Q: What does HSE give for a cadmium atom occupying a copper lattice site in SrCu2O2 (I4_1/amd, No. 141) (12.5% Cd) (remark: doubtful: the cells may differ in a second way, such as a distortion that only some of them made, so their differences needn't come from the stated change)?
A: The calculated widest band gap in the vicinity of the Fermi level is 1.670 eV.
Experimentally, undoped SrCu2O2 (I41/amd) has a band gap of 3.3 eV (298 K).

Task: estimate the sX-LDA result for SrTl2SnCl6 (R3, No. 146).
Answer: calculated widest band gap in the vicinity of the Fermi level 3.900 eV and calculated ε(lowest unoccupied) − ε(highest occupied) 3.900 eV

Task: estimate the HSE result for a neutral vacant vanadium site in TiVO4 (Pmc2_1, No. 26) (24-atom cell).
Answer: calculated widest band gap in the vicinity of the Fermi level 3.251 eV, calculated ε(lowest unoccupied) − ε(highest occupied) 3.251 eV, net spin magnetic moment per cell 1 Bohr magnetons and maximum local spin moment 0.797 Bohr magnetons

Task: estimate the DD-PBE0 result for a silicon atom occupying a nitrogen lattice site (next to 1 Mg and 3 Sc) in MgSc6SnN8 (P-42m, No. 111) (1 in 16) (remark: doubtful).
Answer: calculated widest band gap in the vicinity of the Fermi level 1.075 eV

Task: estimate the GGA-PBEsol result for a phosphorus atom occupying a selenium lattice site (site 1 of 6) in Cd4GeSe6 (Cc, No. 9) (1 in 24) (remark: doubtful).
Answer: calculated widest band gap in the vicinity of the Fermi level 0.314 eV
Measurements on undoped Cd4GeSe6 (Cc) find a band gap of 1.77 eV (single crystal, direct, photocurrent quantum yield spectra).

Task: estimate the r2SCAN0 result for PBr5 (Pbcm, No. 57).
Answer: calculated widest band gap in the vicinity of the Fermi level 3.622 eV and calculated ε(lowest unoccupied) − ε(highest occupied) 3.622 eV

Task: estimate the TASK result for Cl substituting for F (site 3 of 3) in UOF4 (R3m) (1 in 24).
Answer: calculated widest band gap in the vicinity of the Fermi level 2.453 eV and calculated ε(lowest unoccupied) − ε(highest occupied) 2.453 eV

Task: estimate the GGA-PBEsol result for a chromium atom occupying a germanium lattice site in double perovskite MgLa2GeO6 (1 in 4).
Answer: calculated widest band gap in the vicinity of the Fermi level 1.534 eV and calculated ε(lowest unoccupied) − ε(highest occupied) 0.000 eV

Q: What does HSE give for a neutral magnesium-on-calcium antisite in CaMg2PBi (P3m1, No. 156) (45-atom cell)?
A: The calculated widest band gap in the vicinity of the Fermi level is 0.921 eV and the calculated ε(lowest unoccupied) − ε(highest occupied) is 0.921 eV.

Task: estimate the HSE03 result for HgZn3STe3 (Amm2, No. 38).
Answer: calculated widest band gap in the vicinity of the Fermi level 0.811 eV and calculated ε(lowest unoccupied) − ε(highest occupied) 0.811 eV

Task: estimate the HSE result for Cd2Zn3SSe4 (C2, No. 5).
Answer: calculated widest band gap in the vicinity of the Fermi level 2.042 eV and calculated ε(lowest unoccupied) − ε(highest occupied) 2.042 eV

Task: estimate the HSE result for Cd6SSeTe4 (P3m1, No. 156).
Answer: calculated widest band gap in the vicinity of the Fermi level 1.083 eV and calculated ε(lowest unoccupied) − ε(highest occupied) 1.083 eV

Q: What does HSE06+D3(BJ) give for a tellurium atom occupying a selenium lattice site in Ag2Bi2O2SSe (P4mm, No. 99) (1 in 4)?
A: The calculated widest band gap in the vicinity of the Fermi level is 1.158 eV and the calculated ε(lowest unoccupied) − ε(highest occupied) is 1.158 eV.

Q: What does HSE give for TlSbP2S6 (P2_1, No. 4)?
A: The calculated widest band gap in the vicinity of the Fermi level is 3.038 eV and the calculated ε(lowest unoccupied) − ε(highest occupied) is 3.038 eV.
Experiment gives TlSbP2S6 (P21) a band gap of 2.34 eV (powder, diffuse reflectance).

Task: estimate the PBE0 result for BaCaSbBr (R-3m, No. 166).
Answer: calculated widest band gap in the vicinity of the Fermi level 3.343 eV and calculated ε(lowest unoccupied) − ε(highest occupied) 3.343 eV

Task: estimate the r2SCAN+rVV10 result for Y substituting for Ba in tetragonal BaTiO3 (P4mm) (1 in 8).
Answer: calculated widest band gap in the vicinity of the Fermi level 2.444 eV and calculated ε(lowest unoccupied) − ε(highest occupied) 0.000 eV
Experimentally, undoped BaTiO3 (perovskite, P4mm) has a band gap of 3.3 eV (approximate).